DFT results

Task: estimate the HSE06 result for ScMnF₅ (space group C2/c, monoclinic).
Answer: largest spin moment on one atom 4.383 μB

Task: estimate the PBEsol result for PdFeCl₄ (space group I4̄, tetragonal) (spins up-up-down-down).
Answer: largest spin moment on one atom 3.411 μB and energy relative to the parallel start 37.49 meV per Fe atom

Task: estimate the HSE12s result for CoAl₂SO₈ (space group Cmmm, orthorhombic) (+1.6% biaxial strain in the (001) plane).
Answer: largest spin moment on one atom 1.167 μB

Task: estimate the HSE06 result for TiFeO₃ (space group R3̄c, rhombohedral) (remark: not the ground state).
Answer: largest spin moment on one atom 3.711 μB
Experiment gives TiFeO3 (R-3) an ordered moment of 4 μB (for Fe, approximate, neutron diffraction).

Q: What does HSEsol give for Rb₂CrCl₂Br₂ (space group I4/mmm, tetragonal) (spins ferromagnetic)?
A: The largest spin moment on one atom is 3.698 μB.

Task: estimate the r2SCAN result for MoPO5 (space group C2/c) (at 8 GPa).
Answer: largest spin moment on one atom 0.940 μB

Task: estimate the HSEsol result for NaVF₃ (space group Imma, orthorhombic).
Answer: largest spin moment on one atom 2.710 μB

Q: What does PBEsol+SOC give for NiCr₂SnO₆ (space group R3, rhombohedral)?
A: The largest spin moment on one atom is 2.813 μB and the largest orbital moment on one atom, in size is 0.136 μB.

Q: What does PBE+U give for Ca3Co2O6 (space group R-3c)?
A: The largest spin moment on one atom is 2.970 μB.
When it is measured, the ordered moment is 5.3 μB (for Co, CoII site, long-period incommensurate structure, moments along c, neutron diffraction).

Q: What does HSEsol give for RbCuInF₆ (space group P312, trigonal)?
A: The largest spin moment on one atom is 0.783 μB.

Task: estimate the HSEsol result for UAuSb₂ (space group P4/nmm, tetragonal) (+3% biaxial strain in the (001) plane, other dimensions held) (remark: doubtful: the result may have an error that comes from the set-up or the analysis).
Answer: largest spin moment on one atom 2.315 μB

Q: What does HSE06 give for Co3Ge2S2 (space group R-3m)?
A: The largest spin moment on one atom is 0.461 μB.

Q: What does rev-vdW-DF2 give for HfVZr₃S₁₀ (space group P3m1, trigonal)?
A: The largest spin moment on one atom is 1.175 μB.

Task: estimate the HSE06 result for H₄MnBi₃NS₆ (space group R3, rhombohedral).
Answer: largest spin moment on one atom 4.614 μB

Task: estimate the r2SCAN result for perovskite manganese(II) titanate (remark: not the ground state).
Answer: largest spin moment on one atom 4.504 μB
As measured, MnTiO3 (R-3) has an ordered moment of 4.6 μB (for Mn, neutron diffraction).

Q: What does HSE06 give for CaMgV₄O₁₀ (space group Amm2, orthorhombic)?
A: The largest spin moment on one atom is 0.781 μB.

Task: estimate the HSE12s result for MnSnPAs (space group I2₁2₁2₁, orthorhombic) (remark: not the ground state; doubtful: the result may owe much to the strain of another method's geometry).
Answer: largest spin moment on one atom 4.184 μB

Task: estimate the rMS-RPBEl result for Mg₂VO₃ (space group C2/m, monoclinic).
Answer: largest spin moment on one atom 2.447 μB

Q: What does r2SCAN+rVV10 give for Sr₂MnWO₆ (space group P2₁/c, monoclinic) (+2.4% biaxial strain in the (100) plane, other dimensions held) (remark: not the ground state)?
A: The largest spin moment on one atom is 4.361 μB, the energy relative to the unstrained cell is 14.30 meV/atom and the mean in-plane stress, positive in tension is 7.098 GPa.
As measured, unstrained Sr2MnWO6 (P21/c) has an ordered moment of 4.54 μB (for Mn, 2.4 K, neutron powder diffraction).

Task: estimate the MN12-SX result for chromium diarsenide (CrAs₂) (space group Pnn2, orthorhombic) (at 10 GPa).
Answer: largest spin moment on one atom 3.051 μB

Q: What does HSE06 give for Sr₃NiN₂O (space group P4/mmm, tetragonal) (+1.5% biaxial strain in the (001) plane, other dimensions held)?
A: The largest spin moment on one atom is 1.224 μB.

Q: What does TPSS give for VTi₃S₄Te₄ (space group P3m1, trigonal) (on the lattice of VSn3S4Te4)?
A: The largest spin moment on one atom is 1.400 μB.

Q: What does r2SCAN give for NaFe2BiO6 (space group R3) (spins alternating (0001) planes)?
A: The largest spin moment on one atom is 3.876 μB and the energy relative to the ferromagnetic start is 110.4 meV per Fe atom.

Q: What does PBEsol+U give for PbNiC₂O₆ (space group R3̄m, rhombohedral) (at 5 GPa)?
A: The largest spin moment on one atom is 1.752 μB.

Task: estimate the LDA result for C₆H₁₄Cl₄CoP₂ (space group P2₁/c, monoclinic).
Answer: largest spin moment on one atom 2.469 μB

Task: estimate the r2SCAN result for TaNbVO₆ (space group Cm, monoclinic) (spins parallel).
Answer: largest spin moment on one atom 2.082 μB

Task: estimate the HSE06 result for CdMnOS (space group Pmmn, orthorhombic) (spins up-up-down-down).
Answer: largest spin moment on one atom 4.277 μB

Q: What does M11 give for MnS₆F₂ (space group C2/m, monoclinic) (-3.6% biaxial strain in the (010) plane)?
A: The largest spin moment on one atom is 4.777 μB.

Q: What does HSE06 give for BaV₃O₈ (space group C2/m, monoclinic) (+1% biaxial strain in the (001) plane)?
A: The largest spin moment on one atom is 0.938 μB.

Q: What does r2SCAN give for americium oxychloride (AmOCl) (space group P4/nmm, tetragonal) (+2.25% uniaxial strain along [110], other dimensions held)?
A: The largest spin moment on one atom is 6.011 μB.

Q: What does vdW-DF-C09 give for copper(III) fluoride (CuF₃) (space group C2/m, monoclinic) (remark: doubtful: the run may have ended in a false, metastable or unconverged electronic or spin state)?
A: The largest spin moment on one atom is 0.000 μB.

Q: What does r2SCAN+rVV10 give for IrSi4O10 (space group P4/ncc) (on the lattice of CoSi4O10)?
A: The largest spin moment on one atom is 1.457 μB.